Experiment gives Al2Se3 (Cc) a band gap of 3.1 eV. dialuminum triselenide (Al2Se3) (Cc, No. 9) was studied in HSE06, where its calculated minimum direct band gap equals 2.92 eV.
Within HSE06, Sr2Bi2O2Se3 (C2/m) is found to have a calculated energy band gap of 1.64 eV.
Within r²SCAN, the (111) surface of Ta4NiAl (P4/mcc) (no spin) is found to have a WF of 4.18 eV.
A (211) slab of Ca2Pd2Bi (P4/mbm, No. 127) was studied in r²SCAN (remark: perhaps lowered by a distortion), where its E_surf equals 0.68 J m⁻².
ScNbNi2Pb2 (R3m, No. 160) was studied in phonons at Γ and the response to a field (r2SCAN), where its static permittivity entered in the AMSET transport calculation equals 28.9 and its effective polar optical phonon energy equals 31 meV.
Ga4Bi3As (P-43m, No. 215) was studied in r2SCAN+rVV10, where its crystallographic density Dx equals 7.00 g/cm3, its cohesive energy (E_coh) equals 2.92 eV per atom and its density of states at the Fermi level equals 0.03 per eV per atom.
Within r²SCAN, Co5Ir2 (C2/m, No. 12) is found to have an enthalpy of formation of 0.04 eV per atom.
Ta3AlC4 (Pm-3m, No. 221) was studied in r²SCAN, where its enthalpy of formation equals -0.46 eV per atom.
Within r²SCAN, the (110) surface of Hf (Im-3m) (remark: perhaps lowered by a distortion) is found to have an E_surf of 1.81 J m⁻².
sodium sulfhydrate (NaSH) (P2_1/m, No. 11) was studied in GW (G0W0@r2SCAN), where its calculated energy band gap equals 5.81 eV.
Within r²SCAN, CoPbGe (F-43m) is found to have an enthalpy of formation of 0.34 eV per atom.
Within r²SCAN, Tb5AsSe5 (C2/m, No. 12) is found to have a bulk elastic modulus of 69 GPa.
strontium dioxide (SrO2) (Pnma, No. 62) was studied in HSE06, where its calculated energy band gap equals 4.58 eV.
A (331) slab of L21 Co2VAl was studied in r²SCAN, where its WF equals 4.23 eV.
Within r²SCAN, Ba3CrS5 (P63/mcm) is found to have a crystallographic density Dx of 4.61 g/cm3, an energy relative to competing phases of 74 meV atom⁻¹, a cohesive energy (E_coh) of 4.55 eV per atom and a density of states at the Fermi level of 0.07 per eV per atom.
Within r²SCAN, Ca2CuFeO3Se (P4/nmm, No. 129) is found to have an elastic shear modulus of 51 GPa and a Young's modulus of 132 GPa.
Within Boltzmann equation in r2SCAN, with Sn's mass set to 207.2, BeZnSn2As4 (I-4) (temperature: 300, mass of: Sn, mass: 207.2) is found to have an orientation-averaged phonon thermal conductivity at 300 K from the Boltzmann transport equation using r²SCAN and a modified mass for one element of 14.26 W/m·K, a lattice thermal conductivity along the most conductive direction at 300 K (BTE, r2SCAN, atomic mass of one element changed) of 14.98 W/m·K, a lowest directional κL at 300 K (r2SCAN, phonon BTE, mass of one element altered) of 12.81 W/m·K, a κL,max/κL,min at 300 K (r²SCAN, BTE, mass of one element modified) of 1.17, a r2SCAN BTE isotope-pure κph at T = 300 K, averaged over directions, with one element assigned a different mass of 15.52 W/m·K and a mean relative phonon linewidth at 300 K (BTE, r2SCAN, one element's mass changed) of 0.43 %.
Within phonons at Γ and the response to a field (r2SCAN), InGeO3 (P-31m, No. 162) is found to have a static permittivity entered in the AMSET transport calculation of 8.8 and an effective polar optical phonon energy of 63 meV.
Zn3TeSe2 (Cc) (gap: own, wavelength: 589, thickness: 500) was studied in r2SCAN with independent particles and r2SCANh's gap, where its spread of the absorption onset energy E_onset between polarisations equals 0.07 eV, its α(589 nm) equals 0.00 per μm, its maximum theoretical power conversion efficiency (PCE) of a solar absorber layer 500 nm thick equals 14.6 % and its IPA optical dielectric constant equals 6.51.
Within Meep, on r2SCAN with the gap of HSE06, Sr2Ga2O5 (Pbam) is found to have a WGP extinction ratio at 193 nm of 7.4 dB and a WGP transmission T (λ = 193 nm) of 63 %.
Within r²SCAN, AgCuZnSnTe4 (I-4, No. 82) is found to have a bulk elastic modulus of 47 GPa.
La2Hf2O5S2 (I4/mmm, No. 139) was studied in r²SCAN, where its calculated Kane energy parameter of the lowest vertical band-to-band transition equals 0.00 eV.
Within r²SCAN, Nb2O2(Se2O5)(SeO3)2 (Pc, No. 7) is found to have a total magnetic moment per atom of 0.00 μB per atom.
Mg2Cd2TeSe3 (P-4m2, No. 115) was studied in r2SCAN+rVV10, where its bulk elastic modulus equals 49 GPa.